r2SCAN gives B3 MgTe (under uniaxial strain of -3.6% in the [001] direction) a density of 3.769 g/cm3, an average nearest-neighbor distance ⟨dNN⟩ of 2.792 Å, a shortest Mg–neighbor distance in the first coordination shell of 2.792 Å, a distance from magnesium to the furthest atom in its first coordination sphere of 2.792 Å and a mean ε_trans of 1.458 %. Measurements on unstrained MgTe (wurtzite, P63mc) find a density of 3.85 g/cm³.
HSE06 gives In7PAs6 (R3m) (under uniaxial strain of +1% in the [11-20] direction) a calculated minimum vertical band gap of 0.416 eV, a strain energy per atom of 0.711 meV atom⁻¹ and a σ (uniaxial, tension positive) of 0.818 GPa.
r2SCAN predicts that Cu3Au2Sn (C2/m) (ε_biax = -3% in the (010) plane) has a lowest optical-branch frequency at the BZ center (negative for an imaginary mode) of 64.00 cm^-1.
PBEsol predicts that Ba2LiO3 (Immm) has an elastic Debye temperature θD of 229.8 K.
r2SCAN+D3(BJ) gives HfPtS3Se (Cm) an a of 6.273 Å, a unit-cell edge length b of 3.621 Å, a unit-cell edge length c of 11.31 Å, a density of 7.094 g/cm3, an average nearest-neighbor distance ⟨dNN⟩ of 2.487 Å and a β angle of the conventional unit cell of 90.06 deg.
optB88-vdW predicts that ZrTaIr2 (Pm) has an average volume per atom of 17.6 A^3/atom.
PET-OMat-S (machine-learned potential) gives BaAu2As2 (P2_1/m) a VRH shear modulus G of 22.71 GPa, a polycrystalline Young's modulus (Hill) of 61.31 GPa, a Poisson's ratio (Voigt–Reuss–Hill average) of 0.350, a polycrystalline P-wave velocity of 3.217 km s⁻¹, a transverse elastic wave velocity in the polycrystal of 1.546 km s⁻¹ and an elastic Debye temperature θD of 179.9 K.
r2SCAN gives Cd5S4Se (R3m) (under an applied pressure of 4 GPa) a calculated energy band gap of 1.31 eV.
HSE06 gives Cd2SnS2Te (P3m1) a C44 of -84.94 GPa.
sX-LDA gives YSc2InN4 (Cmmm) (ε_biax = -0.5% in the (001) plane) an average volume per atom of 12.0 A^3/atom.
HSE06+D3 predicts that PtN2O2 (R-3m) (under an applied pressure of 3 GPa) (remark: without LO-TO splitting) has an ω_max(Γ) of 2575 cm^-1.
PET-OMat-S (machine-learned potential) predicts that TaRuCo (P6_3/mmc) (under an applied pressure of 3 GPa) has an average volume per atom of 13.7 A^3/atom.
PBEsol+D3(BJ) predicts that Sn7Ge4Si (P3m1) (ε_biax = +0.8% in the (0001) plane) has a DOS near EF (about ±0.4 eV) of 0.129 states/eV per atom.
HSE06 gives W2AlGaS8 (Cm) ([010]–[100] shear strain: +6.75%) a calculated energy band gap of 0.49 eV.
PET-MAD-S 1.6+D3(BJ) (machine-learned potential) gives In2Al2PAs3 (P-4m2) (+2% biaxial (110) strain at constant perpendicular cell length) a lowest optical-branch frequency at the BZ center (negative for an imaginary mode) of 61.63 cm^-1.
PBEsol gives kesterite Cu2ZnSiS4 (I-4) an average volume per atom of 17.5 A^3/atom. As measured, Cu2ZnSiS4 (Pmn21) has a volume of 18.26 Å³/atom (296 K, diffraction).